compound	space group	system	method	remark	highest phonon wavenumber at q = 0 (without LO–TO splitting) [cm⁻¹]	experiment
wurtzite Si₀.₅Ge₀.₅	#186	-	r²SCAN	without LO-TO splitting	415	Si0.5Ge0.5 (diamond-type random alloy, Fd-3m): highest zone-centre phonon = 490 cm⁻¹ (film, 300 K, Raman scattering)
Ge7Si3	R3m	-	GGA-PBEsol	without LO-TO splitting	466	-
SrTiO3	R3m	+1.5% biaxial strain in the (11-20) plane	GGA-PBE	doubtful: the cells may differ in a second way, such as a distortion that only some of them made, so their differences needn't come from the stated change; without LO-TO splitting	548	unstrained SrTiO3 (cubic perovskite, Pm-3m): highest zone-centre phonon = 546 cm⁻¹ (earlier experimental reports)
Ag2Cu7Sn2Sb	P3m1	-	SevenNet-l3i5 (machine-learned potential)	without LO-TO splitting	167	-
GaCrO3	R3c	-	MACE-MPA-0 (machine-learned potential)	without LO-TO splitting	696	-
Cu₂AuAl	#225	at 2.5 GPa	PET-OMat-S (machine-learned potential)	without LO-TO splitting	234	-
In₂ScAlO₄	#164	-	r²SCAN	without LO-TO splitting	644	-
ordered Hg₀.₅Zn₀.₅Te	#160	-	PET-MAD-S 1.6 (machine-learned potential)	without LO-TO splitting	173	-
rutile SnO₂	-	-3% biaxial strain in the (001) plane	rigid-ion Morse (force field)	without LO-TO splitting	930	unstrained SnO2 (rutile, P42/mnm): highest zone-centre phonon = 777 cm⁻¹ (single crystal, B2g mode)
Hf₂Ag	#139	at 1.5 GPa	MACE-MPA-0 (machine-learned potential)	without LO-TO splitting	151	-
cubic WO₃	-	-1% uniaxial strain along [110]	MACE-MPA-0 (machine-learned potential)	without LO-TO splitting	592	-
L12 Au₃Cu	-	+1% uniaxial strain along [001]	PET-OMAD-S (machine-learned potential)	without LO-TO splitting	164	-
PtSb2	Pa-3	on the lattice of PtBi2	GGA-PBEsol	without LO-TO splitting	161	unstrained PtSb2 (Pa-3): highest zone-centre phonon = 202 cm⁻¹ (single crystal, 295 K, far-infrared reflectivity)
Ag₃Cu₂In	#187	-	PET-OMat-S (machine-learned potential)	without LO-TO splitting	193	-
BiSbSe₂Te	-	nanosheet, +1% biaxial strain in its plane	r²SCAN	without LO-TO splitting	182	-
CaCdSn₂	#123	-	PET-OMat-S (machine-learned potential)	without LO-TO splitting	186	-